Computed values

mixed-valence perovskite AuCsI₃
functional: rVV10
atomic volume: 42 Å³ per atom
measured: volume = 41.49 Å³/atom (297 K, diffraction)

CuLaOS (space group P4/nmm)
functional: r2SCAN+D4
unit cell dimension a: 3.967 Å
cell length c: 8.485 Å
measured: a = 3.994, c = 8.521 Å